Calculated properties

At the EAM (force field) level, Ag2 Co3 Cu2 (Cm) shows a bulk elastic modulus of 134 GPa.

According to MACE-MPA-0 (machine-learned potential), Al4 Co1 Gd2 Sn2 (I4/mmm) has a bulk elastic modulus of 82 GPa.

According to HSE06, Hg1 Mg2 S4 Zn1 (I4̄2m) has a volume per atom of 22.7 Å³/atom.

At the rVV10 level, C5 Fe1 O5 (C2/c) shows a volume per atom of 15.2 Å³/atom. Experiment gives it a volume of 16.01 Å³/atom (diffraction).

At the r²SCAN level, Pd1 Pt7 (Fm3̄m) (at 3 GPa) shows a volume per atom of 15.1 Å³/atom.

According to GGA-PBEsol, Fe5Co2Sn (I4/mmm) (remark: without LO-TO splitting) has a highest Γ-point phonon frequency of 292 cm-1.

According to HSE06+D3(BJ), C24H22N2O4 (P-1) (at 1.5 GPa) has a calculated min. direct gap of 2.481 eV.

According to SevenNet-0 (machine-learned potential), Ba2 Co1 O6 Os1 (Fm3̄m) has a volume per atom of 13.7 Å³/atom.

According to TASK, B1 O3 Y1 (R3̄c) has a calculated min. direct gap of 7.000 eV.

At the AM05 level, Ag3 Li4 (I4/mmm) (on the lattice of Mg4Ag3) shows a N(E) within ~0.2 eV of E_F of 0.334 states/eV per atom.

At the PET-MAD-S 1.6 (machine-learned potential) level, AuIn2 (Fm-3m) (-0.75% uniaxial strain along [111]) shows a total energy per atom referenced to zero strain of 0.242 meV atom⁻¹ and a uniaxial stress (tension positive) of -0.403 GPa.

According to r²SCAN, C3 Lu2 Mo2 (C2/m) (+1.5% biaxial strain in the (001) plane, other dimensions held) has a mean NN distance of 2.154 angstrom, a shortest Lu–X distance (X in the first shell) of 2.360 angstrom and a longest Lu–X distance (X = first-shell neighbor) of 2.569 angstrom.

At the optB88-vdW level, Hf2TaTe6 (C2/m) shows a N(E) within ~0.2 eV of E_F of 0.467 states/eV per atom.

According to MACE-MPA-0 (machine-learned potential), Ga1 Mn2 Re1 (Fm3̄m) has a Voigt–Reuss–Hill shear modulus of 65.04 GPa, an E_Hill of 177.1 GPa, a C11 of 236.8 GPa, a C12 of 201.9 GPa, a C44 of 143.7 GPa and a polycrystalline Poisson's ratio ν (Hill average) of 0.362.

At the r²SCAN level, As2 Cu1 Mg2 O8 (P1̄) shows a largest single-site spin moment (m_max) of 0.672 μB.

According to HSEsol, Ba3 O3 S4 Ta2 (P6₃) has a calculated band gap of 0.00 eV.